{"compound": "NaAgIn2S2Te2", "space_group": "C2", "method": "DFT (r2SCAN)", "remark": "without LO-TO splitting", "ω_max(Γ) [cm^-1]": 301}
{"compound": "Ta2AuZn", "space_group": "P4/mmm", "method": "HSEsol", "remark": "without LO-TO splitting", "ω_max(Γ) [cm^-1]": 237}
{"compound": "Hf3NbC4", "space_group": "Cmmm", "method": "DFT-PBEsol", "remark": "without LO-TO splitting", "ω_max(Γ) [cm^-1]": 716}
{"compound": "RbAcSeTe", "space_group": "R3m", "method": "DFT-PBEsol", "remark": "without LO-TO splitting", "ω_max(Γ) [cm^-1]": 131}
{"compound": "CoPt3O6", "space_group": "Cmmm", "system": "under 4 GPa pressure", "method": "DFT-PBEsol", "remark": "not the ground state; without LO-TO splitting", "ω_max(Γ) [cm^-1]": 743}
{"compound": "CuIn2PSe2", "space_group": "I-4m2", "system": "under 4 GPa pressure", "method": "PET-OMAD-S (machine-learned potential)", "remark": "without LO-TO splitting", "ω_max(Γ) [cm^-1]": 333}
{"compound": "KNO3", "space_group": "R3m", "system": "-0.5% isotropic strain within the (10-10) plane", "method": "DFT-PBEsol", "remark": "without LO-TO splitting", "ω_max(Γ) [cm^-1]": 1382}
{"compound": "BaCu2Si", "space_group": "P63/mmc", "method": "DFT-PBEsol", "remark": "without LO-TO splitting", "ω_max(Γ) [cm^-1]": 328}
{"compound": "LiCu2SbS4", "space_group": "I-42m", "system": "in the LiCu2BiS4 lattice", "method": "DFT (r2SCAN)", "remark": "without LO-TO splitting", "ω_max(Γ) [cm^-1]": 359}
{"compound": "Pd2Ag2Al", "space_group": "I4/mmm", "method": "EAM (force field)", "remark": "doubtful: it relaxed to a cell whose proportions differ from the given one's by over 8%; without LO-TO splitting", "ω_max(Γ) [cm^-1]": 284}
{"compound": "CaSiPAs", "space_group": "I2_12_12_1", "method": "DFT-PBEsol", "remark": "without LO-TO splitting", "ω_max(Γ) [cm^-1]": 493}
{"compound": "Cu4O3", "space_group": "I4_1/amd", "method": "MACE-MPA-0 (machine-learned potential)", "remark": "without LO-TO splitting", "ω_max(Γ) [cm^-1]": 569, "observed": "Cu4O3 (I41/amd): highest zone-centre phonon = 651 cm⁻¹ (film, micro-Raman)"}
{"compound": "Rb2CdF2Cl2", "space_group": "I4/mmm", "system": "under 1.5 GPa pressure", "method": "AM05", "remark": "without LO-TO splitting", "ω_max(Γ) [cm^-1]": 325}
{"compound": "Cs4TlCl5", "space_group": "I4", "method": "DFT-PBEsol", "remark": "without LO-TO splitting", "ω_max(Γ) [cm^-1]": 124}
{"compound": "Cu3BiTe4", "space_group": "I4/mmm", "method": "hybrid DFT (HSE06)", "remark": "without LO-TO splitting", "ω_max(Γ) [cm^-1]": 165}
{"compound": "B2 RuAl", "space_group": "Pm-3m", "system": "shear strain of +1.5% between the [001] and [110] directions", "method": "PET-MAD-S 1.6 (machine-learned potential)", "remark": "without LO-TO splitting", "ω_max(Γ) [cm^-1]": 332}